First-principles data

crystal	space group	case	theory	remark	result	experiment
yellow-phase CsSnI3	Pnma	-	AM05	-	unit cell dimension a 10.767 Å; lattice constant b 4.752 Å; unit-cell parameter c 17.891 Å	a = 10.35, b = 4.763, c = 17.684 Å (300 K, diffraction, on the paper's own axes)
skutterudite CoSb3	-	-	PBE	-	bulk modulus 85 GPa	bulk modulus = 84 GPa (skutterudite)
Cu2MgSiS4	Pmn21	-	LAK	-	theoretical direct band gap 2.33 eV	band gap = 3.2 eV (orthorhombic)
rock-salt BaO	Fm-3m	using the r²SCAN-relaxed structure	r2SCAN with spin-orbit coupling, by independent particles and with the shift to HSE06's gap, at 589 nm	-	RI 1.97; Δn 0.000	refractive index = 1.98 (rock-salt, at 589 nm)
scheelite ZrGeO4	-	-	vdW-DF2	-	volume 11 A^3/atom	volume = 10.41 Å³/atom (diffraction)
monoclinic B4 C1	Cm	-	r2SCAN	-	shear-wave speed 9.15 km/s; Debye temperature θD 1545 K	B4 C1 (R-3m): transverse speed of sound = 8.84 km/s (ceramic, 298 K, ultrasonic); B4 C1 (rhombohedral, R-3m): Debye temperature = 1300 K
MoPt2-type VPt2	-	-	PBEsol	-	formation energy per atom -0.6 eV per atom	formation enthalpy = -111.6 kJ/mol, or -0.3856 eV/atom (direct synthesis calorimetry at 1473 K)
CdCl2-type CoCl2	-	-	optB88-vdW	-	Co spin moment 2.49 Bohr magnetons	ordered moment = 3.1 μB (rhombohedral, for Co, neutron diffraction)
hexagonal Sc3In	P63/mmc	-	BLYP	-	formation energy per atom -0.3 eV per atom	-
rhombohedral TiF3	-	-	r2SCAN+D3	-	formation energy per atom -3.6 eV per atom	formation enthalpy = -1435 kJ/mol (298 K)
alpha-Ti	P63/mmc	-	revTPSS	-	C33 206 GPa; C44 47.8 GPa; C66 52.5 GPa	C33 = 183 GPa (hcp, single crystal, 298 K), C44 = 46.7 GPa (hexagonal, single crystal, 293 K), C66 = 35.2 GPa (single crystal)
orthorhombic Ge1 P4 Rb4 Se12	Pca21	-	BLYP	it relaxed far from the starting structure	formation energy per atom -0.6 eV per atom	-
hexagonal WC	P-6m2	-	r2SCAN+D3	-	volume 10 A^3/atom	volume = 10.32 Å³/atom (diffraction)
trigonal Br2 Mn1	P-3m1	-	LAK	-	Mn spin moment 4.54 Bohr magnetons	ordered moment = 5 μB (trigonal, for Mn, 1.35 K)
tolbachite (CuCl2)	-	-	rev-vdW-DF2	-	formation energy per atom -0.7 eV per atom	formation enthalpy = -220.1 kJ/mol (298 K)
monoclinic Ba1 Ga2 O8 Si2	C2/c	-	r2SCAN+D4	-	volume 15 A^3/atom	volume = 14.66 Å³/atom (diffraction)